compound  symmetry  system  functional  remark  result  measured
CrAu5  Cmmm  -2.25% biaxial strain in the (001) plane  HSE  -  electronic density of states near the Fermi level (within about 0.4 eV) 0.223 states/eV per atom; maximum local spin moment 4.090 Bohr magnetons  -
Ta3MoO6  R3, No. 146  -  GGA-PBEsol  -  formation enthalpy -2.08 eV per atom  -
CuSbS  Pmn21, No. 31  -  HSE  -  average volume per atom 19.8 Å^3/atom  -
RbAlS2  Ama2  -  SevenNet-0 (machine-learned potential)  -  bulk modulus K 15 GPa  -
Sn4S7Se  R3m, No. 160  at a pressure of 4.5 GPa  r²SCAN  -  unit-cell parameter a 7.236 angstrom; cell length c 17.58 angstrom; ρ 4.864 g/cc; average distance from each atom to its closest neighbor 2.555 angstrom; min. Se–1NN distance 2.653 angstrom; longest Se bond length in the first coordination shell 2.653 angstrom  -
Zn5SSe4  R3m, No. 160  -  PET-OMat-S (machine-learned potential)  -  average volume per atom 22.9 Å^3/atom  -
BBr3 (boron tribromide)  P63/m, No. 176  at a pressure of 3 GPa  PET-OMAD-S+D3(BJ) (machine-learned potential)  -  minimum optical phonon frequency ω_min at the Γ point (imaginary modes negative) 46.45 cm^-1  -
RuAlO4  P21/c, No. 14  -  GGA-PBEsol  without LO-TO splitting  top zone-centre optical mode 747 cm^-1  -
M'-yttrium tantalate  -  -  HSE  -  theoretical minimum direct energy gap 6.125 eV  YTaO4 (C2/c): optical gap = 5.0 eV (single crystal, absorption edge from Tauc plots of polarized transmittance)
InGa3N2As2  P3m1  -  GGA-PBEsol  -  average volume per atom 17.6 Å^3/atom  -
Ca2MgNSb  P4/mmm, No. 123  -  r²SCAN  -  bulk modulus K 68 GPa  -
BaCu2Se2  I41/amd, No. 141  -  r²SCAN  -  average volume per atom 28.0 Å^3/atom  BaCu2Se2 (Pnma): volume = 21.75 Å³/atom (diffraction)
BaRh2GaAs  I4mm, No. 107  -  optB88-vdW  -  formation enthalpy -0.71 eV per atom  -
TiCr2Mn  F-43m, No. 216  -  BEEF-vdW  -  bulk modulus K 215 GPa  -
Ca2BiSb2  Immm  -  rMS-RPBEl  -  electronic density of states near the Fermi level (within about 0.2 eV) 0.408 states/eV per atom  -
Ca3SSe2  P-3m1  -  WC  -  hole conductivity effective mass (directional harmonic mean) 0.436 m_0  -